Simulation summary

Compound & Space group & Case & experiment & Method & Volume [Å³/atom] \\
\hline
LaKF4 & P4/mmm & - & - & DFT-r2SCAN & 17.1 \\
palladium silicide (Pd2Si) & Fm-3m & - & Pd2Si (P-62m): volume = 13.94 Å³/atom (diffraction) & WC & 15.2 \\
BaSrZn4Bi4 & Pmmn & 2 + 2 superlattice & - & DFT-r2SCAN & 27.9 \\
Co3Ga & I4/mmm & - & - & MACE-MPA-0 (machine-learned potential) & 11.6 \\
intermetallic Hf2Ga & I4/mcm & - & volume = 19.74 Å³/atom (diffraction) & PET-MAD-S 1.6 (machine-learned potential) & 19.5 \\
RbBrF & I4/mmm & - & - & DFT-r2SCAN & 26.7 \\
Zr2TaAu & P4/mmm & - & - & DFT-r2SCAN & 20.0 \\
lutetium monoselenide (LuSe) & P63/mmc & - & LuSe (Fm-3m): volume = 21.67 Å³/atom (diffraction) & DFT-PBEsol & 21.5 \\
chromium cobalt nickel boride (Cr4CoNiB4) & Pmmm & periodic 1/1 multilayer & - & MACE-MPA-0 (machine-learned potential) & 8.7 \\
barium lead titanium sulfide (BaPbTi2S6) & P4/mmm & periodic 1/1 multilayer & - & DFT-PBEsol & 21.1 \\
BaSrCaIn2Sb4 & P21/m & 2 + 2 superlattice & - & MACE-MPA-0 (machine-learned potential) & 33.7 \\
NbAsP & Cm & - & - & DFT-PBEsol & 16.7 \\